Crystal, Space group, Case, Theory, Remark, Result, expt.
YPdAu4, R3m, -, DFT (r2SCAN), -, "density of states within about 0.2 eV of the Fermi level 0.473 states/eV per atom; Drude plasma energy (mean over directions) 4.148 eV; Drude plasma energy (in the basal plane) 4.407 eV; Drude plasma energy (along c) 3.573 eV; resistivity times mean free path, ρλ (mean over directions) 16.09 10⁻¹⁶ Ω m²; resistivity times mean free path, ρλ (in the basal plane) 14.68 10⁻¹⁶ Ω m²", -
Ga7AlAs7Bi, #160, -, PET-MAD-S 1.6+D3(BJ) (machine-learned potential), "metallic, and in good metals electrons carry most of the heat; the lattice part leaves out scattering by electrons, so may be too high", lowest optical phonon at the zone centre (negative if imaginary) 27.03 cm⁻¹; mean lattice thermal conductivity at 300 K 13.34 W/(m K); lattice thermal conductivity across the c axis at 300 K 16.85 W/(m K); lattice thermal conductivity along the c axis at 300 K 6.305 W/(m K); mean lattice thermal conductivity at 300 K with a single isotope of each element 13.55 W/(m K), -
Sc4Zr, #87, -, BEEF-vdW, -, volume 23.9 Å³ per atom, -
Si7C, I-42m, at 5 GPa, sX-LDA, -, theoretical band gap 0.59 eV, -
Al4P3Sb, #160, -1.2% uniaxial deformation along [0001], DFT (r2SCAN), -, lowest optical phonon at the zone centre (negative if imaginary) 58.02 cm⁻¹; mean lattice thermal conductivity at 300 K 34.53 W/(m K); lattice thermal conductivity across the c axis at 300 K 44.84 W/(m K); mean lattice thermal conductivity at 300 K with a single isotope of each element 34.88 W/(m K), -
TaPtAl, #74, -, HSEsol, -, theoretical band gap 0.00 eV, -
W3Al4, #139, keeping the W3Si4 lattice, DFT-PBEsol, without LO-TO splitting, top optical phonon 417 cm⁻¹, -
In2Ga4AlP7, #44, -1% uniaxial deformation along [100], DFT-PBEsol, doubtful, mean electronic relative permittivity 10.48; long-wavelength refractive index (mean over directions) 3.237, -
Lu2O2Te, #164, +0.5% isotropic strain within the (10-10) plane, r2SCAN+D4, -, theoretical smallest direct gap 0.724 eV, -
MoSi2-type FeAl2, I4/mmm, -, DFT (r2SCAN), -, elastic constant C44 191.0 GPa; highest zone-centre vibration of the computed cell 486.3 cm⁻¹; Poisson's ratio (Hill average) 0.183; longitudinal speed of sound in a polycrystal 8.358 km/s; transverse speed of sound in a polycrystal 5.207 km/s; elastic Debye temperature 737.7 K, -
L12 VNi3, #221, -, PBEsol+DMFT, -, largest lasting moment of a d shell in the paramagnet 0.993 μB; largest instantaneous moment of a d shell 2.084 μB; mass enhancement of the quasiparticles 1.736, -
MoB3 (molybdenum triboride), #166, -, DFT-PBEsol, -, lowest optical phonon at the zone centre (negative if imaginary) 255.9 cm⁻¹, -
AlLa, #221, -, AM05, -, volume 26.8 Å³ per atom, -
Ti2V3Ni, #166, -, DFT-PBEsol, without LO-TO splitting, top optical phonon 378 cm⁻¹, -
NiPdAg2O4, #10, -, DFT-PBEsol, -, elastic Debye temperature 319.1 K, -
ThOHI, R-3m, -, r2SCAN+D4, -, mean electron mass 1.98 electron masses, -
Cs2GeF2Cl4, I4/mmm, at 4 GPa, DFT-PBEsol, -, volume 22.7 Å³ per atom, -
MgB2GeN4, #121, -, PET-OMat-S (machine-learned potential), -, lowest optical phonon at the zone centre (negative if imaginary) 296.5 cm⁻¹, -
RuN2, Pnnm, +1.5% uniaxial strain along [001], HSE12s, -, volume 8.9 Å³ per atom, -
Cd2HgZnS4, #25, -, DFT-PBEsol, -, bulk modulus 64 GPa, -
Al4N2PAs, #121, -, DFT (r2SCAN), -, density of states within about 0.2 eV of the Fermi level 0.122 states/eV per atom, -
GeSi2, #164, +3% isotropic strain within the (0001) plane, GW (G0W0@LDA), -, theoretical smallest direct gap 0.800 eV, -
Ga4BP4Sb, #160, -, PET-OMAD-S (machine-learned potential), -, bulk modulus 79 GPa, -
L12 TiPd3, -, -, r2SCAN+rVV10, -, volume 14.7 Å³ per atom, volume 13.94 Å³/atom (diffraction)
MgWPd6, #123, -, SG4, -, density of states within about 0.2 eV of the Fermi level 0.354 states/eV per atom, -
ScPt2In, #119, -, DFT-PBEsol, -, elastic Debye temperature 249.9 K, -
CsHS (cesium bisulfide), #11, -, DFT (r2SCAN), -, volume 31.2 Å³ per atom, -
GaAlPSb, #25, -, DFT (LDA), -, transverse speed of sound in a polycrystal 2.974 km/s; elastic Debye temperature 342.6 K, -
ilmenite NiTiO3, R-3, +1.5% uniaxial strain along [1-100], DFT (r2SCAN), not the ground state; without LO-TO splitting, top optical phonon 691 cm⁻¹, "unstrained NiTiO3 (R-3): highest zone-centre phonon 705 cm⁻¹ (powder, Raman spectroscopy)"
Al3As2Sb, #156, +2% isotropic strain within the (0001) plane, DFT (r2SCAN), -, lattice constant a 4.214 Å; lattice constant c 10.05 Å; density 3.787 g/cm³; mean distance to the nearest neighbour 2.504 Å; shortest distance from Sb to its first shell of neighbours 2.623 Å; longest distance from Sb to its first shell of neighbours 2.666 Å, -
HfO2, P42/nmc, +1.5% uniaxial strain along [001], DFT-PBEsol, -, lowest optical phonon at the zone centre (negative if imaginary) 78.31 cm⁻¹, -
ScSeH, #187, -, DFT (LDA), -, elastic constant C13 49.37 GPa; elastic constant C33 232.4 GPa; elastic constant C44 94.39 GPa; Poisson's ratio (Hill average) 0.181; longitudinal speed of sound in a polycrystal 6.537 km/s; transverse speed of sound in a polycrystal 4.080 km/s, -